{"compound": "Mg3Sn3Zn2O8", "space_group": "P4mm", "method": "M05-2X", "calculated direct band gap [eV]": 5.156}
{"compound": "MgCd4S5", "space_group": "R3m", "system": "biaxially strained by -3.6% in the (11-20) plane, cell otherwise fixed", "method": "hybrid DFT (HSE06)", "calculated direct band gap [eV]": 2.476, "E_strain [meV per atom]": 28.83, "mean biaxial stress (tension positive) [GPa]": -5.496}
{"compound": "InAlMo2O8", "space_group": "P-3m1", "system": "+0.5% (0001) biaxial strain", "method": "DFT (r2SCAN)", "calculated direct band gap [eV]": 3.392}
{"compound": "MgGa2GeN4", "space_group": "I-42m", "system": "uniaxially strained by -1% along [001]", "method": "RS-DDH", "calculated direct band gap [eV]": 3.724}
{"compound": "Bi3SbS4Br4", "space_group": "P1", "system": "-1.2% (100) biaxial strain", "method": "r2SCAN+D3(BJ)", "calculated direct band gap [eV]": 1.977}
{"compound": "SbAlO3", "space_group": "Pm-3m", "method": "DFT (r2SCAN)", "calculated direct band gap [eV]": 1.462}
{"compound": "Mg2Zn2S3Te", "space_group": "Amm2", "system": "uniaxially strained by -1.2% along [010]", "method": "r2SCAN+D3(BJ)", "calculated direct band gap [eV]": 1.608}
{"compound": "SrPbO3", "space_group": "C2/m", "method": "EV93", "calculated direct band gap [eV]": 1.583, "observed": "SrPbO3 (Pnma): band gap = 1.76 eV (optical)"}
{"compound": "spinel MgSc2Se4", "space_group": "Fd-3m", "method": "evGW0@r2SCAN", "calculated direct band gap [eV]": 2.805, "observed": "optical gap = 2.3 eV (a weak edge, below a stronger one near 2.8 eV, at 295 K, from a Tauc plot of absorption, on a powder)"}
{"compound": "ScPOTeSe2", "space_group": "P1", "method": "hybrid DFT (HSE06)", "calculated direct band gap [eV]": 1.808, "reciprocal of the direction-averaged inverse hole effective mass [m₀]": 0.746, "G_VRH [GPa]": 10.82, "isotropic Young's modulus in the Voigt–Reuss–Hill (VRH) scheme [GPa]": 28.23, "polycrystalline Poisson's ratio ν (Hill average)": 0.305, "speed of sound (longitudinal, polycrystalline) [km s⁻¹]": 3.130}
{"compound": "aluminum arsenate", "space_group": "I-4", "method": "DD-r2SCANH", "calculated direct band gap [eV]": 9.394}
{"compound": "Li2HfCl6", "space_group": "R-3", "method": "optB88-vdW", "calculated direct band gap [eV]": 4.118}